Simulation summary

## TiTa₂NiSi₄ (space group Pmm2, No. 25)
PET-OMat-S (machine-learned potential) results
G_VRH: 55.97 GPa
polycrystalline Young's modulus (Hill): 150.3 GPa
Hill-averaged Poisson ratio: 0.343
longitudinal sound velocity vl (polycrystalline): 5.361 km/s
transverse elastic wave velocity in the polycrystal: 2.621 km/s
elastic-constant Debye temperature TD: 357.0 K

## La2Ni3MnGe4 (space group P-4m2)
MS-B86bl results
net spin moment: 0.4 μ_B/atom

## defect chalcopyrite HgGa₂Te₄
PBEsol+D3(BJ) results
calculated minimum direct energy gap: 0.810 eV

## Sr₂AlNbO₆ (space group Fm3̄m, No. 225), +3% (001) biaxial strain, out-of-plane dimension fixed
M06-2X results
calculated Eg: 7.8 eV

## Co₂Cu₃ (space group R3̄m, No. 166)
mBEEF results
net spin moment: 0.7 μ_B/atom

## ScLiHfSe₄ (space group Imma, No. 74)
MACE-MPA-0+D3(BJ) (machine-learned potential) results
V/N: 24 Å³ per atom

## Ca₂CrTaO₆ (space group C2/m, No. 12)
HSE06 results
calculated Eg: 3.9 eV

## ordered Rb₁.₅KLi₀.₅As (space group R3̄m, No. 166), at the lattice parameters of Rb₃K₂LiSb₂
r2SCAN results
bulk elastic modulus: 7 GPa

## BeCd5S4Te2 (space group P3m1)
SCAN results
remark: doubtful: it includes the strain energy of another functional's geometry
ΔEf: -0.7 eV per atom

## ordered AgGe₀.₅Si₀.₅Te₂ (space group Fmm2, No. 42), +1% uniaxial deformation along [001]
HSE06 results
V/N: 31 Å³ per atom

## YRh2Si2 (space group I4/mmm)
PBEsol results
V/N: 16 Å³ per atom

## InAlN2 (space group Pca21), on the lattice of GaAlN2
PBE0 results
calculated minimum direct energy gap: 4.235 eV
experimental value: Al0.5In0.5N (alloy, wurtzite, P63mc): optical gap 2.56 eV (film, sputtered on sapphire, degenerate n-type 10^20-10^21 cm-3, Burstein-Moss shifted)

## Mg2YIn3 (space group Cmmm)
PBEsol results
V/N: 23 Å³ per atom

## Hf₂OsSi₂ (space group C2/m, No. 12)
PET-OMat-S (machine-learned potential) results
ΔEf: -0.8 eV per atom

## AuAgBr₅ (space group C2/m, No. 12)
r2SCAN results
remark: doubtful: the cells may differ in a second way, such as a distortion that only some of them made, so their differences needn't come from the stated change
V/N: 33 Å³ per atom

## Mn3Si (space group Pm-3n), at 6 GPa
r2SCAN results
remark: doubtful
V/N: 11 Å³ per atom
experimental value: Mn3Si (Fm-3m) at ambient pressure: volume 11.71 Å³/atom (diffraction)